## BiSI (bismuth sulfide iodide) (space group #11), at the lattice parameters of BiSBr
r2SCAN+rVV10 results
theoretical direct band gap: 1.991 eV
experiment: unstrained BiSI (Pnma): smallest direct gap 1.63 eV (room-temperature photoluminescence peak)

## GaAlN2 (space group R-3m), at 6 GPa
mBEEF results
cell volume per atom: 8.5 Å^3/atom

## diamond (carbon), uniaxial strain ∥ [111]: +1.2%
HSE12s results
theoretical direct band gap: 6.913 eV
experiment: unstrained C (diamond, Fd-3m): smallest direct gap 7.2 eV (298 K)

## Cl3F (space group Cmc21), at 8 GPa
HSE06+BSE results
ground-state direct-exciton binding energy: 1.631 eV
lowest bright exciton energy: 3.004 eV

## KInCl3 (space group R3)
WC results
me*: 0.58 m_e

## MgHg₃S₂Se₂ (space group #160)
DFT (PBEsol) results
E_f: -0.48 eV per atom

## Mg5Co (space group P4/mmm)
MACE-MPA-0 (machine-learned potential) results
remark: doubtful: it relaxed to a cell whose proportions differ from the given one's by over 8%
lowest optical phonon frequency at Γ (imaginary shown as negative): 83.95 1/cm

## Co₃NiAl₈ (space group #221)
hybrid DFT (HSE06) results
theoretical band gap: 0.00 eV

## Sc₆Zn₂Al₃In (space group #107)
DFT (LDA) results
remark: doubtful: it includes the strain energy of another functional's geometry
E_f: -0.45 eV per atom

## LaPt₃Al₂ (space group #191)
DFT (PBEsol) results
product of resistivity and electron mean free path along the c direction: 6.530 10⁻¹⁶ Ω m²

## ScGa₂AlN₄ (space group #65), +3% (010) biaxial strain, out-of-plane dimension fixed
DFT (r2SCAN) results
strain energy Es: 25.39 meV/atom
direction-averaged in-plane stress σip (positive for tension): 13.08 GPa

## CaS3 (space group P-421m)
DFT (r2SCAN) results
ε(0): 20.2

## MoPt₆Zn (space group #123)
DFT (PBEsol) results
E_f: -0.35 eV per atom

## PtPdNi4 (space group F-43m)
vdW-DF-cx results
cell volume per atom: 12.0 Å^3/atom

## MgS₂O₆ (space group #146)
r2SCAN+D3(BJ) results
remark: without LO-TO splitting
maximum zone-center phonon frequency (no LO-TO splitting): 1233 1/cm

## ZrAuIn (space group #186)
DFT (r2SCAN) results
remark: doubtful
room-temperature resistivity: 49.9 μΩ·cm

## C54 TiGe2 (space group Fddd), +0.5% biaxial strain in the (001) plane
MS-PBEl results
N(E) within ~0.2 eV of EF: 0.349 states/eV per atom
strain energy Es: 0.547 meV/atom
direction-averaged in-plane stress σip (positive for tension): 1.298 GPa

## GeSnS₃Te (space group #156), ε_biax = -0.5% in the (0001) plane
rVV10 results
N(E) within ~0.2 eV of EF: 0.498 states/eV per atom
strain energy Es: 0.323 meV/atom
direction-averaged in-plane stress σip (positive for tension): -0.261 GPa

## NaCuC₂ (space group #123)
DFT (PBEsol) results
lowest optical phonon frequency at Γ (imaginary shown as negative): 93.43 1/cm

## Sn₂Ge₂SSe₃ (space group #160), uniaxial strain ∥ [11-20]: -1.5%
DFT (r2SCAN) results
mean transverse strain ε_trans: 0.804 %

## SnHgS₂ (space group #160)
hybrid DFT (HSE06) results
cell volume per atom: 26.7 Å^3/atom

## Ba₃ZnN₂O (space group #123)
DFT (r2SCAN) results
E_f: -1.25 eV per atom

## NiPdZn₂As₂ (space group #115), uniaxial strain ∥ [100]: +0.75%
DFT (r2SCAN) results
N(E) within ~0.2 eV of EF: 0.320 states/eV per atom

## LuAl₂Si₂ (space group #164), ε_biax = -0.8% in the (0001) plane
DFT (PBEsol) results
remark: without LO-TO splitting
maximum zone-center phonon frequency (no LO-TO splitting): 392 1/cm

## alpha-tin(II) sulfide (space group #62), ε_biax = -3% in the (001) plane
HISS results
theoretical direct band gap: 1.792 eV
strain energy Es: 6.730 meV/atom
direction-averaged in-plane stress σip (positive for tension): -1.498 GPa
experiment: unstrained SnS (alpha-SnS, orthorhombic Pnma): smallest direct gap 1.3 eV (single crystal, 300 K, spectroscopic ellipsometry)

## Sn₂GeSTe₂ (space group #156)
DFT (r2SCAN) results
lowest optical phonon frequency at Γ (imaginary shown as negative): 44.64 1/cm

## MgO₂ (magnesium peroxide) (space group #205), +3% strain along [001], no Poisson relaxation
WC results
strain energy Es: 6.167 meV/atom
σ (uniaxial, tension positive): 6.511 GPa

## Y₂B₂O₄SeS (space group #8)
LMBJ results
remark: doubtful
hole eff. mass (directional harmonic avg.): 1.127 m_e

## HfTi₄Mn (space group #12)
DFT (r2SCAN) results
N(E) within ~0.2 eV of EF: 0.739 states/eV per atom

## Au₄Cd₂Sn₃BiSb₂ (space group #121)
hybrid DFT (HSE06) results
remark: doubtful
N(E) within ~0.4 eV of EF: 0.317 states/eV per atom

## MgZn₂O₃ (space group #139), ε_biax = -1.6% in the (001) plane
DFT (r2SCAN) results
out-of-plane strain ε⊥ for the (001) orientation: 1.669 %

## Al5N4As (space group I-4m2)
PET-OMAD-S (machine-learned potential) results
cell volume per atom: 12.3 Å^3/atom